Calculated properties

| formula | space group | system | expt. | method | remark | result |
|---|---|---|---|---|---|---|
| RbMgAgTe₂ | I-4m2, #119 | in the CsMgAgTe₂ lattice | - | SCAN | - | theoretical band gap 1.78 eV |
| SrCu₂Se₂ | I4/mmm, #139 | - | - | PBEsol+D3 | - | volume 19.2 Å³/atom |
| famatinite-type In₀.₂₅Ga₀.₇₅N | - | - | In0.25Ga0.75N (alloy, wurtzite, P63mc): band gap = 2.71 eV (film, spectroscopic ellipsometry) | HSE06 hybrid DFT | - | theoretical band gap 2.15 eV |
| caesium azide | R-3m, #166 | - | CsN3 (I4/mcm): bulk modulus = 18 GPa (powder, 295 K, synchrotron XRD in a diamond anvil cell) | DFT (PBEsol) | - | bulk modulus 14 GPa |
| Cs₆OTe₂ | Fm-3m, #225 | - | - | DFT (PBEsol) | without LO-TO splitting | top optical phonon 249 cm-1 |
| CaLaIrZn | Amm2, #38 | - | - | r2SCAN meta-GGA | - | electron-phonon coupling constant λ 0.376; electrons' mean free path at 300 K 5.506 nm |
| Ca2CuN2 | I4/mmm | - | - | WC | - | density of states within about 0.2 eV of the Fermi level 0.684 states/eV per atom |
| ordered PbGe₀.₂Sn₀.₈ | I-4m2, #119 | P = 4 GPa | - | PET-OMat-S (machine-learned potential) | - | volume 35.0 Å³/atom |
| Cd₅S₂Se₂Te | R3m, #160 | - | - | HSE06 hybrid DFT | - | theoretical band gap 0.76 eV |
| B3 magnesium selenide | - | +0.8% isotropic strain within the (001) plane | - | DFT (PBEsol) | - | volume 26.3 Å³/atom |
| ordered K₀.₇₅Rb₀.₂₅F | Cmmm, #65 | - | - | PET-MAD-S 1.6+D3(BJ) (machine-learned potential) | - | lowest optical phonon at the zone centre (negative if imaginary) 79.01 cm⁻¹ |
| SrMg₂H₆ | P-31m, #162 | -1.5% isotropic strain within the (11-20) plane | - | r2SCAN meta-GGA | without LO-TO splitting | top optical phonon 1371 cm-1 |
| NaLi2AsBr6 | R-3 | - | - | r2SCAN meta-GGA | - | density 3.631 g/cm³; mean distance to the nearest neighbour 2.696 Å; lattice constant a 6.743 Å; lattice constant c 20.60 Å; mean distance from the Na site to its 6 nearest neighbours 2.972 Å |
| Zn₃Ga | I4/mmm, #139 | - | - | DFT (PBEsol) | - | density of states within about 0.2 eV of the Fermi level 0.299 states/eV per atom; mean Fermi velocity 13.97 10⁵ m/s; Drude plasma energy (mean over directions) 11.56 eV; Drude plasma energy (in the basal plane) 11.65 eV; Drude plasma energy (along c) 11.36 eV; resistivity times mean free path, ρλ (mean over directions) 5.961 10⁻¹⁶ Ω m² |
| Mn₂Co₃Tl | Cmmm, #65 | in the Mn₂Co₃Al lattice | - | r2SCAN meta-GGA | - | net moment 1.56 μB/atom |
| LaPd4In2 | I4/mmm | - | - | PET-MAD-S 1.6 (machine-learned potential) | without LO-TO splitting | top optical phonon 216 cm-1 |
| CaAl₂SiGeO₈ | P3, #143 | - | - | SCAN+rVV10 | doubtful | hole mass (harmonic mean over directions) 5.387 m_e |
| BaBiAsO₆ | P312, #149 | - | - | DFT (PBEsol) | - | shear modulus (Hill average) 38.27 GPa; Young's modulus (Hill average) 100.8 GPa; elastic constant C11 188.9 GPa; elastic constant C12 97.36 GPa; elastic constant C13 49.75 GPa |
| Ti2RuSi2 | Immm | - | - | r2SCAN meta-GGA | - | longest distance from Ru to its first shell of neighbours 2.343 Å |
| Na₃AsSe₄ | I-43m, #217 | in the Na₃PSe₄ lattice | - | HSE06 hybrid DFT | - | theoretical band gap 1.58 eV |
| SrMg₂Sn₂ | I4/mmm, #139 | -1.2% uniaxial deformation along [110] | - | HSE06 hybrid DFT | - | density of states within about 0.2 eV of the Fermi level 0.248 states/eV per atom; energy relative to the unstrained cell 0.635 meV/atom; uniaxial stress, positive in tension -0.589 GPa |
| BaCuAlSi₂ | I-4m2, #119 | - | - | DFT (PBEsol) | - | volume 19.2 Å³/atom |
| ordered SrS₀.₅Se₀.₅ | P4/mmm, #123 | - | - | r2SCAN meta-GGA | - | lattice constant a 4.360 Å; lattice constant c 6.166 Å; density 4.055 g/cm³; mean distance to the nearest neighbour 3.083 Å; shortest distance from S to its first shell of neighbours 3.083 Å; longest distance from S to its first shell of neighbours 3.083 Å |
| W₃Se₄Te₂ | P-3m1, #164 | in the Zr₃Se₄Te₂ lattice | - | rVV10 | - | lowest optical phonon at the zone centre (negative if imaginary) 11.30 cm⁻¹ |
| Cs₂AuCl | R-3m, #166 | - | - | SevenNet-0 (machine-learned potential) | - | bulk modulus 10 GPa |
| SrAg₂PbCl₆ | R-3, #148 | under uniaxial strain of +1.5% in the [1-100] direction, other dimensions fixed | - | HSE06 hybrid DFT | - | lowest optical phonon at the zone centre (negative if imaginary) 10.43 cm⁻¹ |
| Sc₄InAl₃N₈ | R3m, #160 | - | - | r2SCAN meta-GGA | doubtful | lattice thermal conductivity along the c axis at 300 K 7.926 W/(m K) |
| Au₅Pt | P4/mmm, #123 | - | - | DFT-LDA | - | density of states within about 0.2 eV of the Fermi level 0.362 states/eV per atom |
| Cs2KMoBrF5 | I4mm | -3% biaxial strain in the (001) plane | - | r²SCAN+D3(BJ)-ATM | - | largest spin moment on one atom 1.951 μB; energy relative to the unstrained cell 6.908 meV/atom; mean in-plane stress, positive in tension -1.226 GPa |
| Pt₈NiPd | P4/m, #83 | -1.6% isotropic strain within the (001) plane | - | DFT (PBEsol) | - | net moment 0.13 μB/atom |
| MgZn₂AsClI₂ | Pm, #6 | - | - | r2SCAN meta-GGA | - | mean distance from Zn to its 4 nearest neighbours 2.597 Å; mean distance from Mg to its 4 nearest neighbours 2.573 Å |
| SrGaBS₄ | P4/nbm, #125 | - | - | DFT (PBEsol) | - | bulk modulus 41 GPa |